DFT results

| Crystal | Space group | System | experiment | Theory | Remark | Result |
|---|---|---|---|---|---|---|
| AgAlMo₈Nb₄Ti₂ | C2/m | uniaxially strained by -0.8% along [100] | - | hybrid DFT (HSE06) | - | calculated band-gap energy 0.00 eV |
| Pt2ZnPb2 | P-3m1 | - | - | DFT (LDA) | - | heat of formation -0.18 eV per atom |
| SnTe₃ | Cmcm | - | - | vdW-DF-cx | doubtful: it relaxed to a cell whose proportions differ from the given one's by over 8% | DOS within ~0.2 eV of EF 0.486 states/eV per atom; E − E(P4/nmm) 14.99 meV/atom |
| Ni₃CoPtFe₅ | P4mm | - | - | optB88-vdW | - | DOS within ~0.2 eV of EF 0.838 states/eV per atom; spin polarization P close to the Fermi level -48.70 %; maximum site-projected spin moment 2.645 μ_B |
| AlAu₆Pd | I4/mmm | - | - | DFT (r2SCAN) | - | heat of formation -0.21 eV per atom |
| Ga₂BaGeO₆ | R3̄ | - | - | hybrid DFT (HSE06) | - | cell volume per atom 13.8 Å3/atom |
| Mn4NiGa5 | P4/mmm | - | - | DFT (r2SCAN) | - | heat of formation -0.25 eV per atom |
| AlLa₂Si | Amm2 | - | - | TPSS | - | DOS within ~0.2 eV of EF 0.778 states/eV per atom |
| Fe2PdAl2B2 | Cmmm | -2.4% biaxial strain in the (001) plane | - | hybrid DFT (HSE06) | - | calculated band-gap energy 0.00 eV |
| Lu₄SrBa₂O₉ | R32 | at 10 gigapascals | - | hybrid DFT (HSE06) | - | calculated minimum vertical band gap 4.841 eV |
| ordered Ti₀.₈Zr₀.₂S₂ | P3̄m1 | - | - | rev-vdW-DF2 | - | DOS within ~0.4 eV of EF 0.249 states/eV per atom |
| C₂H₈FN₄O₄P | Cc | - | volume 9.40 Å³/atom (120 K, diffraction) | PET-OMat-S+D3(BJ) (machine-learned potential) | - | cell volume per atom 9.4 Å3/atom |